Computed values

| Crystal | Space group | experiment | Functional | Volume [Å³/atom] |
|---|---|---|---|---|
| trigonal CsSSeY | P-3m1 | - | r2SCAN+rVV10 | 30.2 |
| rhombohedral Al2BaZn | R3m | - | r2SCAN | 26.1 |
| orthorhombic AgBa2Pd2 | Immm | - | r2SCAN | 26.9 |
| trigonal Cr3Nb6O11 | P-3m1 | - | r2SCAN+U | 12.1 |
| cubic Br6Cs2InTl | Fm-3m | - | r2SCAN+rVV10 | 38.0 |
| tetragonal BSc2SnY | P4/mmm | - | r2SCAN | 21.9 |
| quadruple perovskite CeCu3Mn4O12 | - | - | r2SCAN+U | 9.8 |
| InSnS2Br | P21/m | - | r2SCAN+rVV10 | 27.7 |
| orthorhombic AgSn3Sr | Cmcm | - | r2SCAN | 28.3 |
| Ca5Ir2Bi | I4/mcm | - | r2SCAN | 27.7 |
| orthorhombic Mo3Ta3W2 | Immm | - | r2SCAN | 16.4 |
| monoclinic CrGaSe3 | P21/m | CrGaSe3 (Pnma): volume = 23.41 Å³/atom (diffraction) | r2SCAN+rVV10 | 23.4 |